Formula; Symmetry; Case; observed; Method; Remark; Result
LaRhSi3; I4mm; -; -; PBEsol; -; D(E) averaged from about 0.2 eV below to about 0.2 eV above E_F 0.355 states/eV per atom
Mn2CoNiP2; Pmn2_1; -; -; PBEsol; -; formation enthalpy -0.68 eV/atom
Ti3GeO8; Cm; -; -; GFN1-xTB (tight binding); doubtful: it relaxed to a cell whose proportions differ from the given one's by over 8%; "calculated max. energy gap near E_F 1.846 eV; calculated occupied-unoccupied gap 1.846 eV"
Zr3WMo2N6; R3; Hf substitutional on Zr (site 2 of 3), 11.1% Hf doping; -; PBEsol; -; "unit-cell edge length a 5.096 Å; cell parameter along the c axis 17.38 Å; average distance from the impurity site to the 6 nearest atoms 2.253 Å; ΔV/V (per-atom volumes) -0.170 %"
ordered Mg0.5Cd0.5In2S4; F-43m; Zn substitutional on In, 12.5% Zn doping; -; r2SCAN; -; "unit-cell edge length a 10.81 Å; average distance from the impurity site to the 6 nearest atoms 2.538 Å; ΔV/V (per-atom volumes) -1.549 %"
LaSH; P4/nmm; -; -; PET-OMat-S (machine-learned potential); -; "C44 45.45 GPa; isotropic Poisson ratio (VRH) 0.260; longitudinal wave velocity of the polycrystalline aggregate 5.011 km s⁻¹; aggregate shear-wave velocity V_S 2.856 km s⁻¹; θ_D from elastic constants 360.6 K"
CuAlNCl; P3m1; -; -; SevenNet-l3i5+D3(BJ) (machine-learned potential); -; formation enthalpy -0.81 eV/atom
scandium aluminate; R3c; -; ScAlO3 (Pnma): volume = 9.30 Å³/atom (diffraction); PBE; -; mean atomic volume 10.1 A^3/atom
GaBAs2; P-4m2; -; -; r2SCAN; doubtful: the cell and its end members may not have kept one structure; E_mix (ref. BAs and GaAs, both F-43m) 198.5 meV/atom
Ba3In2O6(1 0 1) slab; I4/mmm; 8.2-Å-thick slab; -; rev-vdW-DF2; -; E_vac − E_VBM 4.73 eV
TiAlO3; R3c; -; -; PBEsol; -; "unit-cell edge length a 4.959 Å; cell parameter along the c axis 13.33 Å; mass per unit volume 4.311 g/cm3; avg. NN distance r_NN 1.898 Å; average bond length from Al to its 6 closest atoms 1.932 Å"
ThPd2H2(11-20) slab; P6/mmm; 4.6-Å-thick slab; -; PBEsol; -; E_surf 1.12 J m⁻²
Hf8Al3Ge; P422; In substitutional on Al (site 2 of 3), substitution level 1/6; -; PBEsol; -; "unit-cell edge length a 6.698 Å; cell parameter along the c axis 5.276 Å; average distance from the impurity site to the 10 nearest atoms 2.862 Å; ΔV/V (per-atom volumes) 1.336 %"
WSiC2; R3m; -; -; LDA; doubtful: it includes the strain energy of another functional's geometry; formation enthalpy 0.32 eV/atom
W2MoCrN4; P-3m1; -; -; PET-OMAD-S (machine-learned potential); -; "shear modulus (VRH average) 209.9 GPa; isotropic Young's modulus in the Voigt–Reuss–Hill (VRH) scheme 526.3 GPa; C11 590.9 GPa; C12 218.9 GPa; C13 221.3 GPa; C33 710.2 GPa"
silver gallium oxide; P3m1; neutral Ga antisite on the Ag site, 36-atom simulation cell; -; LDA; -; D(E) averaged from about 0.4 eV below to about 0.4 eV above E_F 0.077 states/eV per atom
CuAl4(0 0 1) slab; C2/m; 5.9-Å-thick slab; -; PBE; -; "avg. NN distance r_NN 2.658 Å; height difference between the highest and lowest nuclei in the film 4.578 Å; min. internuclear distance 2.599 Å"
WMo2S6; Cm; 2D form, 1L; -; PBEsol; -; E_vac − E_VBM 5.95 eV
ordered TaGa0.5Al0.5(1 1 0) slab; Pmmm; 7.0-Å-thick slab; -; SevenNet-0 (machine-learned potential); -; E_surf 1.69 J m⁻²
ordered Sc0.5Al0.5N; P4/mmm; +2% biaxial strain in the (001) plane; -; HSE06; -; "calculated max. energy gap near E_F 1.920 eV; calculated occupied-unoccupied gap 1.920 eV"
ordered W0.75Mo0.25S2; Pmm2; P substitutional on S (site 1 of 4), substitution level 1/16; -; SevenNet-l3i5+D3(BJ) (machine-learned potential); -; energy of substitution 1.07 eV
S-phase MgCuAl2; -; Ni substitutional on Cu, 25% Ni doping; -; PBE; -; D(E) averaged from about 0.4 eV below to about 0.4 eV above E_F 0.307 states/eV per atom
InI; Cmcm; (010) surface, 18.7 Å film; -; PBEsol; -; E_surf 0.14 J m⁻²
potassium; -; (001)-cut slab, roughly 8 Å in thickness, outermost K sites occupied by Pb; -; rSCAN; -; calculated band-gap energy 0.00 eV
PbSnO2; Imma; -; -; rev-vdW-DF2; -; mean atomic volume 19.3 A^3/atom
villiaumite (sodium fluoride); -; (0 0 1) face, 11.3-Å-thick slab; -; r2SCAN+D3(BJ); -; EA 0.49 eV
ZrMoS4; P-6m2; Cl substitutional on S (next to 3 Zr), substitution level 1/16; -; vdW-DF-C09; doubtful; D(E) averaged from about 0.4 eV below to about 0.4 eV above E_F 0.274 states/eV per atom
ordered Hf0.5Zr0.5NiSn; R3m; -; -; PBE; -; CBM effective mass 0.54 m0
MoVSeTe3; P3m1; Br substitutional on Te (site 1 of 3), substitution level 1/12; -; LDA; doubtful: the average over energy may be far from the value at the Fermi level itself, and can even change the other way; D(E) averaged from about 0.4 eV below to about 0.4 eV above E_F 0.493 states/eV per atom
SrPbZrNbO6; P2/m; -; -; MACE-MPA-0 (machine-learned potential); doubtful: the cell and its end members may not have kept one structure; E_mix (ref. Sr2ZrNbO6 and Pb2ZrNbO6, both P4/m) -3.293 meV/atom
beta-NaFeO2-type lithium indium diselenide; -; neutral Li antisite on the In site, 32-atom simulation cell; -; PBE; doubtful: the moment doesn't fit the electron count, so bands are partly filled on this k-mesh; "total spin magnetic moment of the cell 1.242 Bohr magnetons; highest spin magnetic moment among all atomic sites 0.107 Bohr magnetons"
ordered CdS0.5Se0.5(1 0 0) slab; Pmn2_1; 8.4-Å-thick slab; -; rVV10; -; EA 4.57 eV